1T-platinum disulfide, -3.6% biaxial strain in the (0001) plane by r2SCAN -> calculated lowest direct band-gap energy E$_{dir}$ 1.165 eV
ZnCa$_2$N$_2$ (I4/mmm, tetragonal), +1.2% uniaxial strain along [110] by HSE06@PBE -> calculated lowest direct band-gap energy E$_{dir}$ 1.962 eV [measured: unstrained ZnCa2N2 (crystalline ZnCa2N2, I4/mmm): smallest direct gap = 1.9 eV (powder)]
gallium telluride, atomically thin sheet, +1% uniaxial strain in its plane, at right angles to a shortest lattice vector by HSE06 -> calculated lowest direct band-gap energy E$_{dir}$ 2.668 eV
Ge2P2Te5 (P-3m1) by HSE06@PBE -> calculated lowest direct band-gap energy E$_{dir}$ 0.465 eV
SnSb$_2$Te$_4$, atomically thin sheet, -1.2% biaxial strain in its plane by r2SCAN -> calculated lowest direct band-gap energy E$_{dir}$ 0.868 eV
BSc$_2$N$_3$ (P3m1, trigonal) by PBE -> calculated lowest direct band-gap energy E$_{dir}$ 2.324 eV
Cu$_4$OCl$_2$ (I4/mmm, tetragonal) by GFN1-xTB (tight binding) -> calculated lowest direct band-gap energy E$_{dir}$ 1.029 eV
Lu$_3$AsSe$_3$ (R3m, rhombohedral) by PBE0@PBE -> calculated lowest direct band-gap energy E$_{dir}$ 2.159 eV